{"formula": "Ru2CuAg", "sg": "Pmmm", "xc": "LDA", "V/N [Å^3/atom]": 13}
{"formula": "half-Heusler TiIrAs", "sg": "F-43m", "xc": "PET-OMAD-S (machine-learned potential)", "V/N [Å^3/atom]": 17}
{"formula": "GaNi2Co", "sg": "P4/mmm, #123", "xc": "HSE", "remark": "doubtful", "V/N [Å^3/atom]": 12}
{"formula": "Hf4SnPbAs6", "sg": "I-42m", "case": "+1.6% biaxial strain in the (100) plane", "xc": "HSE", "V/N [Å^3/atom]": 21}
{"formula": "MnCo", "sg": "Pmma", "case": "at 8 GPa", "xc": "HSE12", "V/N [Å^3/atom]": 10}
{"formula": "KRbH2F4", "sg": "I422", "case": "at 2 GPa", "xc": "r2SCAN+D3(BJ)-ATM", "V/N [Å^3/atom]": 13}
{"formula": "Rh9Ta2Zr", "sg": "P-3m1, #164", "case": "-1% strain applied along the [11-20] axis", "xc": "GGA-PBEsol", "V/N [Å^3/atom]": 14}
{"formula": "orthorhombic tridymite (SiO2)", "sg": "C2221, #20", "xc": "Tersoff (force field)", "V/N [Å^3/atom]": 16, "experiment": "volume 15.08 Å³/atom (diffraction)"}
{"formula": "RuV2Ti2", "sg": "R-3m, #166", "xc": "MACE-MPA-0 (machine-learned potential)", "V/N [Å^3/atom]": 15}
{"formula": "chalcopyrite ZnSiSb2", "xc": "SevenNet-0+D3(BJ) (machine-learned potential)", "V/N [Å^3/atom]": 27}
{"formula": "Cs2MoOF5", "sg": "I4mm", "case": "-1.2% biaxial strain in the (001) plane", "xc": "HSE", "V/N [Å^3/atom]": 22}
{"formula": "CoY", "sg": "P21/m, #11", "xc": "r²SCAN", "V/N [Å^3/atom]": 20}
{"formula": "BeKSb", "sg": "P-6m2, #187", "xc": "LDA", "V/N [Å^3/atom]": 26}
{"formula": "Al2PSb", "sg": "P-4m2, #115", "xc": "r²SCAN", "V/N [Å^3/atom]": 25}
{"formula": "Al4InP3As2", "sg": "R3m, #160", "xc": "LDA", "V/N [Å^3/atom]": 22}
{"formula": "Al4YSr", "sg": "I-4m2, #119", "xc": "HISS", "V/N [Å^3/atom]": 25}